{"formula": "M-YTaO4", "sg": "C2/c", "case": "lanthanum substitutional on tantalum (La_Ta), 1-in-8 replacement", "xc": "DD-PBE0", "calculated widest gap near the Fermi level [eV]": 3.404, "calculated gap between filled and empty levels [eV]": 2.537, "net spin moment of the cell [μB]": 2, "largest spin moment on one atom [μB]": 0.544, "experiment": "undoped YTaO4 (C2/c): band gap 5.0 eV (transmittance)"}
{"formula": "wolframite-type MgMoO4", "sg": "P2/c", "xc": "HSE12", "calculated widest gap near the Fermi level [eV]": 4.596, "calculated gap between filled and empty levels [eV]": 4.596, "experiment": "MgMoO4 (C2/m): optical gap 4.97 eV (the energy at which the edge's Urbach tails converge, from 100 to 500 K, by optical absorption, on a single crystal)"}
{"formula": "orthorhombic MgGeN2", "case": "vanadium substitutional on germanium, 1-in-8 replacement", "xc": "DFT (PBEsol)", "remark": "doubtful", "calculated widest gap near the Fermi level [eV]": 2.547, "experiment": "MgGeN2 (Pna21): band gap 4.28 eV (film, optical transmittance)"}
{"formula": "Sc2Br2Cl", "sg": "C2/m", "case": "neutral Li interstitial, 30-atom cell", "xc": "r²SCAN+D3(BJ)", "calculated widest gap near the Fermi level [eV]": 0.683, "calculated gap between filled and empty levels [eV]": 0.000}
{"formula": "FrNa2P", "sg": "Pmmn", "case": "arsenic substitutional on phosphorus (As_P), 1-in-8 replacement", "xc": "HSE06 hybrid DFT", "calculated widest gap near the Fermi level [eV]": 0.629, "calculated gap between filled and empty levels [eV]": 0.629}
{"formula": "MgAg2TiSe4", "sg": "I-4", "xc": "DFT (PBEsol)", "calculated widest gap near the Fermi level [eV]": 1.011, "calculated gap between filled and empty levels [eV]": 1.011}
{"formula": "In5AlAs2Sb4", "sg": "Pm", "xc": "HSE06 hybrid DFT", "calculated widest gap near the Fermi level [eV]": 0.370, "calculated gap between filled and empty levels [eV]": 0.370}
{"formula": "LiTlSe2", "sg": "I-42d", "xc": "GW (G0W0 from r²SCAN)", "calculated widest gap near the Fermi level [eV]": 1.782, "calculated gap between filled and empty levels [eV]": 1.782}
{"formula": "RbEuAsS3", "sg": "P21/c", "xc": "HSE06 hybrid DFT", "calculated widest gap near the Fermi level [eV]": 1.906, "calculated gap between filled and empty levels [eV]": 1.906, "largest spin moment on one atom [μB]": 6.914, "experiment": "band gap 2.0 eV"}
{"formula": "W4MoS10", "sg": "R3m", "case": "P substituting for S (site 5 of 10), 1 in 30", "xc": "rVV10", "remark": "doubtful", "calculated widest gap near the Fermi level [eV]": 0.428}
{"formula": "Rb3NaW2O8", "sg": "P-3m1", "xc": "HSE12", "calculated widest gap near the Fermi level [eV]": 6.968, "calculated gap between filled and empty levels [eV]": 6.968}
{"formula": "NH4At", "sg": "P-43m", "case": "phosphorus substitutional on nitrogen (P_N), 1-in-8 replacement", "xc": "DFT (PBEsol)", "calculated widest gap near the Fermi level [eV]": 2.542, "calculated gap between filled and empty levels [eV]": 2.542}
{"formula": "NaBaCoH6", "sg": "F-43m", "xc": "HSE06 hybrid DFT", "calculated widest gap near the Fermi level [eV]": 4.387, "calculated gap between filled and empty levels [eV]": 4.387}
{"formula": "cinnabar CdTe", "xc": "TM", "calculated widest gap near the Fermi level [eV]": 0.494, "calculated gap between filled and empty levels [eV]": 0.494, "experiment": "CdTe (zincblende, F-43m): band gap 1.56 eV (300 K)"}
{"formula": "HfGeO4", "sg": "I41/amd", "case": "neutral O vacancy, 36-atom cell", "xc": "DD-RSH-CAM", "calculated widest gap near the Fermi level [eV]": 5.263, "calculated gap between filled and empty levels [eV]": 5.263}
{"formula": "MgAl2O4", "sg": "Cmcm", "case": "C substituting for O (next to 3 Al), 4.17% C", "xc": "HSE06 hybrid DFT", "calculated widest gap near the Fermi level [eV]": 2.403, "calculated gap between filled and empty levels [eV]": 2.403, "net spin moment of the cell [μB]": 2, "largest spin moment on one atom [μB]": 1.065}
{"formula": "InGa3Al2As6", "sg": "P1", "case": "tin substitutional on indium (Sn_In), 1-in-4 replacement", "xc": "HSE06 hybrid DFT", "calculated widest gap near the Fermi level [eV]": 1.173, "calculated gap between filled and empty levels [eV]": 0.000}
{"formula": "Na4MgSi2Se6", "sg": "C2", "case": "phosphorus substitutional on silicon (P_Si), 1-in-4 replacement", "xc": "HSE06 hybrid DFT", "calculated widest gap near the Fermi level [eV]": 1.986, "calculated gap between filled and empty levels [eV]": 0.000, "experiment": "undoped Na4MgSi2Se6 (C2): band gap 2.85 eV (UV-vis-NIR diffuse reflectance)"}
{"formula": "Ga2AlB2As5", "sg": "Cm", "xc": "HSE06 hybrid DFT", "calculated widest gap near the Fermi level [eV]": 1.151, "calculated gap between filled and empty levels [eV]": 1.151}
{"formula": "Pb3SSeTe", "sg": "P21/m", "case": "iodine substitutional on selenium (I_Se), 1-in-4 replacement", "xc": "r2SCAN meta-GGA", "calculated widest gap near the Fermi level [eV]": 0.980, "calculated gap between filled and empty levels [eV]": 0.000}
{"formula": "Hf2N2O", "sg": "I4/mmm", "xc": "revPBE0", "calculated widest gap near the Fermi level [eV]": 3.775, "calculated gap between filled and empty levels [eV]": 3.775}
{"formula": "Ga6PAs5", "sg": "R3", "xc": "GW (G0W0 from r²SCAN)", "calculated widest gap near the Fermi level [eV]": 1.675, "calculated gap between filled and empty levels [eV]": 1.675}
{"formula": "Cd4S3Te", "sg": "P-4m2", "case": "neutral sulfur vacancy defect (Vac_S) (site 1 of 2), calculated in a cell of 32 atoms", "xc": "r2SCAN meta-GGA", "calculated widest gap near the Fermi level [eV]": 1.104, "calculated gap between filled and empty levels [eV]": 1.104}
{"formula": "CdZn6O7", "sg": "C2", "case": "neutral oxygen vacancy defect (Vac_O) (site 2 of 4), calculated in a cell of 28 atoms", "xc": "HSE06 hybrid DFT", "calculated widest gap near the Fermi level [eV]": 2.330, "calculated gap between filled and empty levels [eV]": 2.330}